Computed values

formula  space group  system  functional  remark  result  lab value
cubic aluminum arsenide  -  uniaxial strain ∥ [001]: +4.5%, transverse dimensions constant  PBE  -  energy relative to the unstrained cell 14.97 meV/atom; uniaxial stress, positive in tension 4.487 GPa  -
HfSn2SiO8  Cmmm  -  PBE  doubtful: it includes the strain energy of another functional's geometry  formation energy -2.20 eV/atom  -
SnSi5Ge6  Cm  -  GFN1-xTB (tight binding)  -  volume 23.8 Å³/atom  -
ordered SnS1.5Se0.5  Cm  ordered Cm structure with 38% unlike-atom pairs  PBE+D3(BJ)  -  density 4.889 g/cm³; mean distance to the nearest neighbour 2.606 Å; lattice constant a 24.35 Å; lattice constant b 3.713 Å; lattice constant c 6.416 Å; β of the conventional cell 105.0 °  -
ScSbSeTe2  P21/m  -  PBE+D3(BJ)  -  formation energy -0.80 eV/atom  -
VSn2PtS8  -  atomically thin sheet, in-plane εxx = εyy = +0.8%  PBEsol  -  computed band gap 0.00 eV  -
beta-Sn3N4  P63/m  -  r2SCAN  -  mean electron effective mass 0.11 m_e  -
BeSnCTe  I212121  -  PET-MAD-S 1.6 (machine-learned potential)  -  volume 19.3 Å³/atom  -
CdSn2GeO4  Cm  -  HSE06@PBE  -  computed band gap 1.28 eV  -
ordered In0.5Al0.5Bi  R3m  -0.8% (0001) biaxial strain  PBEsol  -  strain normal to the (0001) plane 0.548 %  -
Zn2NCl  P3m1  -  PET-OMat-S (machine-learned potential)  -  volume 18.0 Å³/atom  -
Ga2B3N3P2  Cm  at 15 GPa  PBE  -  lattice constant a 9.639 Å; lattice constant b 3.027 Å; lattice constant c 7.442 Å; density 4.706 g/cm³; mean distance to the nearest neighbour 1.696 Å; shortest distance from N to its first shell of neighbours 1.503 Å  -
Au2CuSn  P-6m2  -  PBEsol  -  density of states within about 0.2 eV of the Fermi level 0.347 states/eV per atom; mean Fermi velocity 9.422 10⁵ m/s  -
ordered Sn0.5Ge0.5Se  -  atomically thin sheet, in-plane εxx = εyy = +1.2%  rev-vdW-DF2  -  electron affinity 4.12 eV  -
MoFeCuMg  P4mm  -  PBEsol  -  formation energy 0.31 eV/atom  -
Fe3Co2Ni  P4/mmm  -  r2SCAN  doubtful: it includes the strain energy of another functional's geometry  formation energy -0.13 eV/atom  -
Ta2S5  Cmmm  -  PBEsol  -  formation energy -0.67 eV/atom  -
cubic double perovskite strontium chromium rhenium oxide  -  -  LDA (VWN)  doubtful  net magnetic moment 0.10 μB/atom  Sr2CrReO6 (Fm-3m): saturation moment per atom 0.129 μB (film, magnetometry)
PbGeSi14  P-42m  -  GFN1-xTB (tight binding)  -  shear modulus (Hill average) 38.73 GPa; Young's modulus (Hill average) 99.46 GPa; elastic constant C11 114.7 GPa; elastic constant C12 57.31 GPa; elastic constant C13 57.58 GPa; elastic constant C33 115.9 GPa  -
ordered Ta0.5Nb0.5C  P-6m2  +4.5% [11-20]/[1-100] shear strain  PET-OMat-S (machine-learned potential)  -  energy relative to the unstrained cell 9.315 meV/atom; shear stress 5.791 GPa  -
HfZrTi2O8  C2/m  -  r2SCAN  -  mean electron effective mass 0.98 m_e  -
Nb4Te3  R-3m  -  rVV10  -  formation energy 0.23 eV/atom  -
Nd3NiAu5  R-3  -  PBE  -  volume 22.4 Å³/atom  -
In2S2Te  I4/mmm  -  PET-OMat-S (machine-learned potential)  doubtful: it relaxed to a cell whose proportions differ from the given one's by over 8%  volume 24.6 Å³/atom  -
SnPb2S3  Immm  +1.5% biaxial strain in the (001) plane  HSE06  -  computed band gap 0.21 eV  -
ordered Sn0.5Ge0.5O2  Pmn21  +1% (010) biaxial strain  vdW-DF-cx  doubtful: the gap is so narrow that the bands may be inverted  mean electron effective mass 0.14 m_e  -
silver sulfide (Ag2S)  P21/m  -  PBEsol  doubtful  mean electronic relative permittivity 10.39; long-wavelength refractive index (mean over directions) 3.224  Ag2S (P21/c): refractive index 3.55 (at 589 nm)
Sr2HfSnO6  I4/m  -  mBJ  doubtful  hole mass (harmonic mean over directions) 2.574 m_e  -
Mn5SbCo2O12  C2/m  -  PBE+U  -  net magnetic moment 1.20 μB/atom  -
Ga2Al3P4As  R3m  -  GFN1-xTB (tight binding)  without LO-TO splitting  highest zone-center phonon frequency 423 cm-1  -
demicheleite-(Cl) (BiSCl)  Pnma  -  PBE+D3(BJ)  without LO-TO splitting  highest zone-center phonon frequency 294 cm-1  -
silicon carbide (SiC)  P-6m2  -  MS2  doubtful: it includes the strain energy of another functional's geometry  formation energy 1.16 eV/atom  SiC (phase not stated): formation enthalpy -15 kcal/mol (298 K)